Compound & Space group & System & experimental value & Theory & Remark & Net moment [μB/atom] \\
\hline
monoclinic Ba2CrFeO5 & Cc & - & - & PBE+U & - & 0.00 \\
monoclinic RbMnSO4 & P21/c & - & - & PBE+U & - & 0.00 \\
L10 platinum manganese & - & - & - & RPBE & - & 0.00 \\
monoclinic MoCr3O8 & Pm & - & - & r²SCAN+rVV10 & - & 0.62 \\
tetragonal FeMnCdPb & P4mm & at p = 6 GPa & - & SCAN & - & 1.61 \\
CuMnSb & I-4m2 & +1% biaxial strain in the (100) plane & - & DFT (PBE) & - & 0.00 \\
rhombohedral RuCo & R-3m & applied [11-20]–[1-100] shear of +3.6% & - & WC & not the ground state & 0.41 \\
orthorhombic CrVO3F & Cmcm & - & - & r2SCAN meta-GGA & - & 0.67 \\
CoPd & R-3m & - & CoPd (alloy, Fm-3m): saturation moment per atom = 1.165 μB (magnetic induction) & DFT (PBE) & - & 1.11 \\
orthorhombic MnFePd3Pt3 & Amm2 & fixed MnFePd3Ni3 cell & - & DFT-LDA & - & 1.01 \\
trigonal VSeTe & P-3m1 & fixed MoSeTe cell & - & rev-vdW-DF2 & - & 0.29 \\
CoZnO2 & R-3m & started as C2/m & - & DFT (PBE) & - & 0.75 \\
C14 Laves phase TiFe2 & - & - & - & DFT (PBEsol) & - & 0.36 \\
orthorhombic Ir3Co & Cmmm & (001) in-plane biaxial strain of +2.25% & - & DFT (PBEsol) & - & 0.00 \\
hexagonal Li2Ni3NbO8 & P63mc & - & - & PBE+U & - & 0.21 \\
hexagonal Co3NiCu3Zn & P-6m2 & at p = 6 GPa & - & DFT (PBEsol) & - & 0.62 \\
KEuHfNbO6 & P4/nmm & - & - & DFT (PBEsol) & - & 0.68 \\
cubic VCo2Al & Fm-3m & - & saturation moment per atom = 0.412 μB (L2_1/B2, partial B2 disorder) & WC & - & 0.50 \\
hexagonal FePtSb & P-62m & at p = 6 GPa & - & DFT (PBE) & - & 0.79 \\
SrRuO3 & I4/mcm & - & SrRuO3 (orthorhombic): saturation moment per atom = 0.28 μB (low temperature) & vdW-DF-cx & - & 0.32 \\
tetragonal Pt3Fe & P4/mmm & (001) in-plane biaxial strain of +3.6% & unstrained Pt3Fe (disordered, Fm-3m): saturation moment per atom = 1 μB (disordered by plastic deformation, 24.9 at.% Fe) & revPBE & - & 0.00 \\
tetragonal BaMnSb2 & I4/mmm & at p = 3 GPa & - & PBE+U & - & 0.00 \\
tetragonal LiLaRu2O6 & P4/mmm & - & - & DFT (PBE) & - & 0.14 \\
tetragonal Mn2Pd3Ni3 & P-4m2 & - & - & DFT (PBEsol) & - & 1.23 \\
orthorhombic Mn2FePtZn4 & Pmmm & - & - & r2SCAN meta-GGA & - & 1.23 \\
trigonal NaBaCrF6 & P-31c & - & - & r2SCAN meta-GGA & - & 0.33 \\
Fe4PtNi3 & P4/mmm & +2.25% shear strain between [001] and [110] & - & DFT (PBEsol) & - & 1.59 \\
Fe3Co2Pt & Cmmm & - & - & DFT (PBEsol) & - & 2.04 \\
orthorhombic TiFe3Co2 & Cmmm & (010) in-plane biaxial strain of -3% & - & RPBE & doubtful & 1.54 \\
A-site-ordered perovskite BaLaCo2O6 & - & - & saturation moment per atom = 0.3 μB (5 K, SQUID magnetometry) & DFT (PBEsol) & doubtful & 0.44 \\
tetragonal TaMoCo6 & P4/mmm & - & - & WC & doubtful & 0.00 \\
tetragonal Fe5Rh4Ni & P4/m & - & - & AM05 & - & 2.02 \\